{"formula": "SrAg2ZrSn2", "sg": "R3m", "case": "(0001) plane strained biaxially by +1.6%, remaining dimensions unchanged", "xc": "AM05", "density of states within about 0.2 eV of the Fermi energy [states/eV per atom]": 0.202, "strain energy per atom [meV per atom]": 6.585, "avg. in-plane stress (+ = tension) [GPa]": 2.466}
{"formula": "Cu2OS", "sg": "P-6m2", "case": "external pressure of 10 GPa", "xc": "r²SCAN", "density of states within about 0.2 eV of the Fermi energy [states/eV per atom]": 0.713, "average band velocity magnitude at E_F [10⁵ m/s]": 2.834}
{"formula": "Ni8CO", "sg": "P4/mmm", "case": "+3% uniaxial strain parallel to [001]", "xc": "GGA-PBEsol", "density of states within about 0.2 eV of the Fermi energy [states/eV per atom]": 1.371, "near-E_F spin polarization [%]": -44.17, "highest spin moment of any atom [μ_B]": 0.659, "strain energy per atom [meV per atom]": 8.146, "σ_uniaxial (tensile > 0) [GPa]": 8.150}
{"formula": "B2 CoGa", "sg": "Pm-3m", "case": "-1.5% biaxial strain in the (001) plane", "xc": "GGA-PBEsol", "density of states within about 0.2 eV of the Fermi energy [states/eV per atom]": 0.565, "average band velocity magnitude at E_F [10⁵ m/s]": 3.029, "strain energy per atom [meV per atom]": 1.532, "avg. in-plane stress (+ = tension) [GPa]": -1.437}
{"formula": "NbReS2Se2", "sg": "P-6m2", "case": "+2% uniaxial strain parallel to [1-100]", "xc": "DFT-LDA", "density of states within about 0.2 eV of the Fermi energy [states/eV per atom]": 0.710}
{"formula": "CsCoCl3", "sg": "P63/mmc", "case": "spins alternating (0001) planes", "xc": "GGA-PBE", "density of states within about 0.2 eV of the Fermi energy [states/eV per atom]": 1.302, "highest spin moment of any atom [μ_B]": 2.389, "total energy with respect to the ferromagnetically initialised solution [meV per Co atom]": 127.2, "observed": "CsCoCl3 (P63/mmc): ordered moment = 3.11 μB (for Co, extrapolated to 0 K, by neutron diffraction, on a single crystal)"}
{"formula": "MoNbSe4", "sg": "P-6m2", "xc": "DFT-LDA", "density of states within about 0.2 eV of the Fermi energy [states/eV per atom]": 0.461}
{"formula": "InBBi2", "sg": "R3m", "case": "on the lattice of InBSb2", "xc": "GGA-PBE", "density of states within about 0.2 eV of the Fermi energy [states/eV per atom]": 0.258, "average band velocity magnitude at E_F [10⁵ m/s]": 5.085}
{"formula": "MoAg", "sg": "Cmmm", "case": "-1.6% biaxial strain in the (100) plane", "xc": "r²SCAN", "density of states within about 0.2 eV of the Fermi energy [states/eV per atom]": 0.659, "average band velocity magnitude at E_F [10⁵ m/s]": 5.992, "avg. in-plane stress (+ = tension) [GPa]": -0.843}
{"formula": "NbWTe4", "sg": "P-6m2", "case": "(0001) plane strained biaxially by -3%", "xc": "r²SCAN", "density of states within about 0.2 eV of the Fermi energy [states/eV per atom]": 0.629}
{"formula": "Mg2YCSb", "sg": "P4/mmm", "xc": "SCAN", "density of states within about 0.2 eV of the Fermi energy [states/eV per atom]": 0.098}
{"formula": "IrNiGeSi", "sg": "Pm", "xc": "GGA-PBE", "density of states within about 0.2 eV of the Fermi energy [states/eV per atom]": 0.297}
{"formula": "NbWSe3Te", "sg": "P3m1", "xc": "DFT-LDA", "density of states within about 0.2 eV of the Fermi energy [states/eV per atom]": 0.694}
{"formula": "VMoZn6", "sg": "P4/mmm", "case": "(100) plane strained biaxially by +1.6%", "xc": "vdW-DF", "density of states within about 0.2 eV of the Fermi energy [states/eV per atom]": 0.369, "strain energy per atom [meV per atom]": 4.586, "avg. in-plane stress (+ = tension) [GPa]": 2.980}
{"formula": "Cu3CSe", "sg": "Pmmm", "case": "+1% uniaxial strain parallel to [100]", "xc": "PBE+D3(BJ)", "density of states within about 0.2 eV of the Fermi energy [states/eV per atom]": 0.766}
{"formula": "FeCo3", "sg": "P4/mmm", "case": "+2% biaxial strain in the (001) plane", "xc": "r²SCAN", "density of states within about 0.2 eV of the Fermi energy [states/eV per atom]": 0.776, "average band velocity magnitude at E_F [10⁵ m/s]": 4.090, "near-E_F spin polarization [%]": -68.62, "highest spin moment of any atom [μ_B]": 2.836}
{"formula": "Sb", "sg": "Pm-3m", "xc": "LDA+SOC", "remark": "doubtful", "density of states within about 0.2 eV of the Fermi energy [states/eV per atom]": 0.496}
{"formula": "NbMoTe4", "case": "sheet", "xc": "r²SCAN+SOC", "density of states within about 0.2 eV of the Fermi energy [states/eV per atom]": 0.614}
{"formula": "MgLa6Al", "sg": "P4/mmm", "case": "+1% uniaxial strain parallel to [001]", "xc": "GGA-PBE", "density of states within about 0.2 eV of the Fermi energy [states/eV per atom]": 1.192}
{"formula": "Pt3Ni3Ge2Si", "sg": "Pm", "xc": "GGA-PBEsol", "density of states within about 0.2 eV of the Fermi energy [states/eV per atom]": 0.259}
{"formula": "CrMnTe2", "sg": "Pnnm", "case": "(001) plane strained biaxially by +0.75%", "xc": "DFT-LDA", "density of states within about 0.2 eV of the Fermi energy [states/eV per atom]": 0.796, "highest spin moment of any atom [μ_B]": 2.936, "strain energy per atom [meV per atom]": 0.560, "avg. in-plane stress (+ = tension) [GPa]": 0.824}
{"formula": "BaCdAlSi2", "sg": "P3m1", "xc": "DFT-LDA", "density of states within about 0.2 eV of the Fermi energy [states/eV per atom]": 0.470}
{"formula": "CoCu", "sg": "P-6m2", "xc": "DFT-LDA", "density of states within about 0.2 eV of the Fermi energy [states/eV per atom]": 1.119, "average band velocity magnitude at E_F [10⁵ m/s]": 2.948, "near-E_F spin polarization [%]": -68.35, "highest spin moment of any atom [μ_B]": 1.554}
{"formula": "CaPd5", "sg": "P6/mmm", "xc": "r²SCAN", "density of states within about 0.2 eV of the Fermi energy [states/eV per atom]": 0.835}